With EAM (force field), we obtain for tetragonal AgCu (P4/mmm) an elastic constant C44 of 56.25 GPa, a polycrystalline Poisson's ratio ν (Hill average) of 0.369, a polycrystalline longitudinal elastic wave velocity vl of 4.116 km/s, a polycrystalline shear wave velocity of 1.875 km/s and a θD^el of 255.7 K.

With vdW-DF-cx, we obtain for cubic TiMn₄Al (F4̄3m) (-4.5% biaxial strain in the (111) plane, other dimensions held) a DOS within ~0.2 eV of EF of 1.139 states/eV per atom, a strain energy Es of 89.00 meV/atom and a mean in-plane stress σ∥ (positive = tensile) of -29.36 GPa.

With HISS, we obtain for monoclinic MnNi₂Co₃ (C2/m) a DOS within ~0.2 eV of EF of 0.255 states/eV per atom, a spin polarization near the Fermi level of -23.44 % and a maximum site-projected spin moment of 3.868 Bohr magnetons.

With DFT-HSE06, we obtain for monoclinic ZrMnO₄ (P2₁/c) (at 3 GPa) a theoretical minimum vertical band gap of 2.439 eV and a maximum site-projected spin moment of 2.926 Bohr magnetons.

Calculations on orthorhombic SnGe₂Si₂ (Imm2) (+4.5% uniaxial strain along [100]) with DFT-r2SCAN yield a DOS within ~0.2 eV of EF of 0.034 states/eV per atom, a strain energy Es of 17.47 meV/atom and a uniaxial stress (+ tensile, − compressive) of 5.077 GPa.

With DFT-HSE06, we obtain for Cs2LiRhF6 (P-3m1) (-2% uniaxial strain along [11-20]) a theoretical bandgap energy of 4.79 eV.

When unstrained PtMn (P4/mmm) is measured, the volume is 14.66 Å³/atom (diffraction). With DFT-r2SCAN, we obtain for CuAu-I-type PtMn (+1% biaxial strain in the (100) plane) a V/N of 15.0 A^3/atom.

With PET-MAD-S 1.6 (machine-learned potential), we obtain for monoclinic SrLaF₅ (C2/c) a V/N of 15.0 A^3/atom.

With DFT-r2SCAN, we obtain for orthorhombic LaBi₂ (Cmcm) (remark: doubtful: it includes the strain energy of another functional's geometry) a ΔEf of -0.83 eV per atom.

Calculations on cubic TlAt (Fm3̄m) with DFT-r2SCAN yield a V/N of 45.9 A^3/atom.

With DFT-PBEsol, we obtain for Ba5Sb2OTe (P4/mmm) a V/N of 37.1 A^3/atom.

With MACE-MPA-0 (machine-learned potential), we obtain for rhombohedral InCuSe (R3̄m) an elastic constant C11 of 25.40 GPa, an elastic constant C12 of 18.01 GPa, an elastic constant C13 of 17.78 GPa, an elastic constant C33 of 78.18 GPa and an elastic constant C44 of 0.48 GPa.

With PET-OMat-S (machine-learned potential), we obtain for Ni4Cu5Sn3 (P3m1) (+0.5% biaxial strain in the (11-20) plane) a strain energy Es of 0.425 meV/atom and a mean in-plane stress σ∥ (positive = tensile) of 1.012 GPa.

Calculations on cubic TiCuNiGa (F4̄3m) with LAK yield a V/N of 13.4 A^3/atom.

With DFT-PBEsol, we obtain for trigonal NbMoSiC₃ (P3m1) (P3m1 order with 43% unlike pairs) (remark: doubtful: a label or description may not fit the structure that was computed) a DOS within ~0.4 eV of EF of 0.549 states/eV per atom and an energy measured from that of the P3m1 ordering with an unlike-pair fraction of 14% of 17.43 meV/atom.

With DFT-PBEsol, we obtain for orthorhombic Ba₂Sr₂Se₃Te (Pmmm) (+2% biaxial strain in the (001) plane, other dimensions held) (remark: doubtful) an electron band mass of 0.37 mₑ.

Calculations on monoclinic Pd₃IrTe₆ (Cm) with MACE-MPA-0 (machine-learned potential) yield a bulk elastic modulus of 42 GPa.

Calculations on orthorhombic FeTi₂Si₂ (Immm) with PBEsol+DMFT yield a largest paramagnetic-state d-shell local moment at long times of 0.337 Bohr magnetons, a maximum short-time (τ = 0) d-shell moment of 1.750 Bohr magnetons and an effective mass enhancement of 1.319.

With DFT-PBEsol, we obtain for monoclinic Mg₂Ir₂Ga₃ (C2/m) (-1.2% biaxial strain in the (001) plane) (remark: doubtful) a strain energy Es of 2.277 meV/atom.

With DFT-PBEsol, we obtain for monoclinic CoNi₂ (C2/m) (-2% uniaxial strain along [010]) a cell parameter a of 7.778 Å, a lattice parameter b of 3.390 Å, a cell parameter along the c axis of 4.931 Å, a mass density of 9.469 g/cm^3, a mean nearest-neighbour (NN) spacing of 2.416 Å and a shortest Ni nearest-neighbour distance of 2.413 Å.

With DFT (LDA), we obtain for SiH4 (I-43m) a V/N of 10.6 A^3/atom.

Calculations on NbOBrI2 (C2/m) with vdW-DF-cx yield a theoretical minimum vertical band gap of 0.736 eV.

With DFT-r2SCAN, we obtain for orthorhombic BeZnSi₂P₄ (Ama2) a ΔEf of -0.35 eV per atom.

With DFT-HSE06, we obtain for Zn6SSeTe4 (Cm) a ΔEf of -0.57 eV per atom.